{"compound": "ordered Hf0.5Zr0.5O2", "space_group": "Pmmn", "system": "(001)-plane biaxial strain: +1.5%", "method": "GGA-PBEsol", "strain-induced change in total energy [meV/atom]": 8.434, "avg. in-plane stress (+ = tension) [GPa]": 8.458}
{"compound": "Ti6CN5", "space_group": "P2/m", "system": "+3.38% shear strain between [010] and [100]", "method": "GFN1-xTB (tight binding)", "strain-induced change in total energy [meV/atom]": 3.697, "τ [GPa]": 3.725}
{"compound": "Cd3ZnS3Se", "space_group": "R3m", "method": "GGA-PBEsol", "calculated lowest direct bandgap [eV]": 0.979}
{"compound": "NiWO4", "space_group": "P2/c", "system": "+1% uniaxial strain along [100]", "experimental value": "NiWO4 (P2/c): optical gap = 3.0 eV (from a Tauc plot that assumes an indirect gap, at room temperature, by optical absorption, on a platelet of compacted powder)", "method": "GGA-PBEsol", "remark": "not the ground state", "calculated VBM–CBM gap [eV]": 0.38}
{"compound": "Li4AsF", "space_group": "R-3m", "method": "GGA-PBEsol", "ΔEf [eV per atom]": -1.27}
{"compound": "BiMnS2Cl", "space_group": "C2/m", "system": "(001)-plane biaxial strain: +1%", "experimental value": "unstrained BiMnS2Cl (Pnma): volume = 22.68 Å³/atom (diffraction)", "method": "SevenNet-0 (machine-learned potential)", "average volume per atom [Å3/atom]": 23.1}
{"compound": "Ti2LiO4 spinel", "method": "r²SCAN", "DOS near EF (about ±0.4 eV) [states/eV per atom]": 0.327}
{"compound": "ordered Sn0.2Ge0.8S0.4Se0.6", "space_group": "R3m", "system": "(10-10)-plane biaxial strain: +2%", "method": "LDA", "strain-induced change in total energy [meV/atom]": 4.414, "avg. in-plane stress (+ = tension) [GPa]": 1.705}
{"compound": "Ta4GeC3", "space_group": "P-43m", "method": "r²SCAN", "min. optical phonon freq. at Γ (imag. as negative) [1/cm]": 97.70}
{"compound": "CrBaSb2", "space_group": "I4/mmm", "method": "PET-OMat-S (machine-learned potential)", "average volume per atom [Å3/atom]": 31.2}
{"compound": "Al3B5N8", "space_group": "P3m1", "method": "PBE+D3(BJ)", "average volume per atom [Å3/atom]": 9.7}
{"compound": "Al2B3N2P3", "space_group": "Cm", "method": "MACE-MPA-0 (machine-learned potential)", "ΔEf [eV per atom]": -0.37}
{"compound": "Al3B2As3Sb2", "space_group": "R3m", "system": "pressurized to 4 GPa", "method": "r²SCAN", "DOS near EF (about ±0.2 eV) [states/eV per atom]": 0.052}
{"compound": "4H-SiC", "space_group": "P6_3mc", "system": "+3% [0001] uniaxial strain, lateral dimensions fixed", "experimental value": "unstrained SiC (3C, F-43m): smallest direct gap = 6.0 eV (298 K)", "method": "HSE06", "calculated lowest direct bandgap [eV]": 4.308}
{"compound": "CuNi", "space_group": "R-3m", "system": "lattice fixed to that of IrCu", "method": "GGA-PBEsol", "remark": "doubtful", "DOS near EF (about ±0.2 eV) [states/eV per atom]": 1.086, "spin polarisation near the Fermi level [%]": -48.08}
{"compound": "PbAu2GeSe4", "space_group": "I-4", "method": "RPBE", "calculated VBM–CBM gap [eV]": 0.31}
{"compound": "Co2W", "space_group": "P-3m1", "system": "lattice fixed to that of FeCo2", "method": "GGA-PBE", "calculated VBM–CBM gap [eV]": 0.00}
{"compound": "PtMg", "space_group": "P2_13", "system": "(001)-plane biaxial strain: -1.5%", "method": "SevenNet-l3i5 (machine-learned potential)", "strain-induced change in total energy [meV/atom]": 1.986, "avg. in-plane stress (+ = tension) [GPa]": -1.197}
{"compound": "In2Sc3N5", "space_group": "Immm", "method": "PET-OMAD-S (machine-learned potential)", "min. optical phonon freq. at Γ (imag. as negative) [1/cm]": 111.1}
{"compound": "Cd4SeTe3", "space_group": "Pmm2", "method": "GGA-PBEsol", "shear modulus (VRH average) [GPa]": 14.50, "E_VRH [GPa]": 39.20, "νH": 0.351, "polycrystalline P-wave velocity [km s⁻¹]": 3.305, "polycrystalline shear wave velocity [km s⁻¹]": 1.582}
{"compound": "FeMgCaH6", "space_group": "F-43m", "method": "HSE06", "calculated VBM–CBM gap [eV]": 4.06}
{"compound": "CoMnSr2O6", "space_group": "P4/mmm", "method": "GGA-PBEsol", "DOS near EF (about ±0.2 eV) [states/eV per atom]": 0.624, "spin polarisation near the Fermi level [%]": 2.15, "maximum local spin moment [Bohr magnetons]": 2.431}
{"compound": "Ti2PbSrO6", "space_group": "I-42m", "system": "pressurized to 8 GPa", "method": "GGA-PBEsol", "ΔV/V0 [%]": -3.872}
{"compound": "TiSi3O8", "space_group": "P3m1", "system": "(10-10)-plane biaxial strain: +4.5%", "method": "rigid-ion Morse (force field)", "strain-induced change in total energy [meV/atom]": 42.77, "avg. in-plane stress (+ = tension) [GPa]": 8.116}